Calculated properties

[PET-OMat-S (machine-learned potential)] ScTiFe2C (P4/mmm): G_VRH = 46.18 GPa, aggregate Young's modulus Y (VRH) = 125.0 GPa, C11 = 235.2 GPa, C12 = 131.6 GPa, C13 = 67.67 GPa, C33 = 278.3 GPa
[LDA (VWN)] Sr2ZrAu3Sb4 (P-4m2): density of electronic states g(E) within roughly 0.2 eV on either side of the Fermi level = 0.477 states/eV per atom
[PBEsol] Ti3Ga3Al2 (Pmmm): K0 = 118 GPa
[PET-OMat-S (machine-learned potential)] YCoF6 (R-3): K0 = 19 GPa
[LDA] Cr4Zn2CAs (P-3m1) (remark: doubtful: it includes the strain energy of another functional's geometry): formation energy = 0.1 eV/atom
[PET-MAD-S 1.6 (machine-learned potential)] NaPbSeF (P4/nmm) (remark: without LO-TO splitting): highest Γ-point phonon frequency = 299 cm-1
[PBEsol] VCo5Ga6 (Immm): volume = 12 Å^3/atom
[PBEsol] MnIrCoAl (P4/nmm), +0.8% uniaxial strain along [001]: calculated band gap = 0.0 eV
[HSE06] Ba2BiTaO6 (C2/m), -1.5% biaxial strain in the (010) plane: calculated lowest direct band-gap energy E_dir = 3.603 eV, directional harmonic mean hole mass ⟨1/mh*⟩⁻¹ = 0.388 m_0, E_strain = 6.173 meV atom⁻¹, mean biaxial stress (tension positive) = -4.009 GPa [observed: Ba2BiTaO6 (R-3): band gap = 3.2 eV (film, 40 nm, optical absorption)]
[r2SCAN] NbCoCu4 (F-43m) (remark: doubtful: a missing or small moment may come from starting with too little spin, or none): formation energy = 0.1 eV/atom
[PBEsol] Sc5P4Se (Immm): volume = 18 Å^3/atom
[SevenNet-l3i5 (machine-learned potential)] EuPd6Bi (Cmmm): wavenumber of the lowest-lying optical phonon at the Brillouin zone centre (negative if imaginary) = 42.39 cm-1
[AM05] Zr2Hf4TaMoGe4 (I4mm): calculated band gap = 0.0 eV
[PBEsol] BaPd2S4 (P21/m), (001)-plane biaxial strain: -1.6%: conduction-band effective mass = 0.97 m_0
[r2SCAN] tantalum (R-3m): volume = 19 Å^3/atom [observed: Ta (P-421m): volume = 18.44 Å³/atom (295 K, diffraction)]
[SevenNet-l3i5 (machine-learned potential)] NiV2Ge2 (C2/m) (remark: without LO-TO splitting): highest Γ-point phonon frequency = 323 cm-1
[PBEsol] MnB4 (Pnnm), +2.25% uniaxial strain along [100]: volume = 7 Å^3/atom [observed: unstrained MnB4 (C2/m): volume = 7.33 Å³/atom (diffraction)]
[PBEsol] strontium molybdate (I41/amd): formation energy = -2.6 eV/atom [observed: SrMoO4 (I41/a): formation enthalpy = -370.3 kcal/mol (298 K)]
[HSE06+D3] C10H6S2 (P-1), at 1.5 GPa: conduction-band effective mass = 1.27 m_0
[PBEsol] LaZnP (P63/mmc): crystallographic density Dx = 6.459 g cm⁻³, mean distance to the closest neighbouring atom = 2.609 Å, length of lattice vector a = 4.036 Å, c-axis lattice parameter = 8.575 Å, Zn-site bond length averaged over the 3 nearest neighbours = 2.330 Å
[HSE06] Sr2Pt3Sb4 (P-4m2) (remark: doubtful: it includes the strain energy of another functional's geometry): formation energy = -0.8 eV/atom
[EAM (force field)] Co4Ag (R-3m): K0 = 157 GPa
[optB88-vdW] USrO4 (R-3m): volume = 14 Å^3/atom
[PBEsol] NpCu4Al8 (I4/mmm), (001)-plane biaxial strain: +1.5% (remark: doubtful): net magnetic moment μ = 0.3 μ_B/atom